Computed values

rhombohedral HZO (HfZrO<sub>4</sub>) (R-3m, rhombohedral) / r2SCAN / volume 10.8 Å³ per atom
SrPbTi2O6 (P4/mmm), -2% biaxial strain in the (001) plane / r2SCAN+rVV10 / volume 11.7 Å³ per atom
TlI-type tin monosulfide, (100) plane strained biaxially by -1% / PBEsol / volume 22.7 Å³ per atom; vs measured: unstrained SnS (Pnma): volume = 24.19 Å³/atom (diffraction)
Ge3Si3N8 (Pm), -0.75% biaxial strain in the (100) plane / PBEsol / volume 11.3 Å³ per atom
trigonal cadmium mercury sulfide CdHgS<sub>2</sub> (P3m1, trigonal) / PET-MAD-S 1.6 (machine-learned potential) / volume 25.8 Å³ per atom
rhombohedral Ti<sub>3</sub>SiO<sub>8</sub> (R-3, rhombohedral) / PBEsol / volume 8.9 Å³ per atom
1T-platinum disulfide / optB88-vdW / volume 18.8 Å³ per atom; vs measured: volume = 18.26 Å³/atom (diffraction)
hexagonal potassium antimonide, pressurized to 1 GPa / PET-OMAD-S (machine-learned potential) / volume 38.8 Å³ per atom; vs measured: K3Sb (P63/mmc) at ambient pressure: volume = 42.02 Å³/atom (diffraction)
Ga2PAs (P3m1), -1% biaxial strain in the (10-10) plane / GFN1-xTB (tight binding) / volume 22.9 Å³ per atom
orthorhombic zirconium cobalt hydride (ZrCoH<sub>3</sub>) (Cmcm, orthorhombic) / PBEsol / volume 7.6 Å³ per atom
tetragonal zirconium titanate (ZrTiO<sub>4</sub>) (P-42<sub>1</sub>m, tetragonal) / PBE / volume 11.9 Å³ per atom
NbCoAl (Amm2) / PET-OMat-S (machine-learned potential) / volume 14.2 Å³ per atom
ZrO2 (C2/m) / r2SCAN / volume 14.9 Å³ per atom; vs measured: ZrO2 (P21/c): volume = 11.73 Å³/atom (298 K, diffraction)
tetragonal Na<sub>2</sub>La<sub>2</sub>Si<sub>3</sub>O<sub>10</sub> (I4/mmm, tetragonal) / SevenNet-l3i5+D3(BJ) (machine-learned potential) / volume 10.6 Å³ per atom
hexagonal indium manganese oxide InMnO<sub>3</sub> (P6<sub>3</sub>/mmc, hexagonal), ferromagnetic configuration / PBEsol / volume 11.5 Å³ per atom
Ag2H (P-3m1) / SevenNet-0 (machine-learned potential) / volume 12.8 Å³ per atom
Sb4Bi3Br3 (C2/m), at 4 GPa / PET-OMAD-S (machine-learned potential) / volume 28.5 Å³ per atom
monoclinic In<sub>2</sub>GeSiO<sub>7</sub> (Cm, monoclinic), (010) plane strained biaxially by -2.4% / SevenNet-l3i5 (machine-learned potential) / volume 12.6 Å³ per atom
orthorhombic MgZn<sub>4</sub>SeTe<sub>4</sub> (Imm2, orthorhombic), uniaxially strained by +1.2% along [001] / PET-MAD-S 1.6+D3(BJ) (machine-learned potential) / volume 27.8 Å³ per atom
trigonal tungsten ruthenium nitride WRu<sub>3</sub>N<sub>4</sub> (P-3m1, trigonal) / LDA / volume 9.6 Å³ per atom
Sb (Pm-3m) / LDA / volume 27.9 Å³ per atom; vs measured: volume = 31.55 Å³/atom (diffraction)
sphalerite (zinc sulfide) / LDA / volume 19.0 Å³ per atom; vs measured: volume = 19.09 Å³/atom (diffraction)
pyrochlore lutetium titanate / r2SCAN+D3(BJ)-ATM / volume 11.3 Å³ per atom
orthorhombic In<sub>2</sub>Ga<sub>3</sub>P<sub>2</sub>As<sub>3</sub> (Imm2, orthorhombic), pressurized to 2 GPa / PBEsol / volume 23.1 Å³ per atom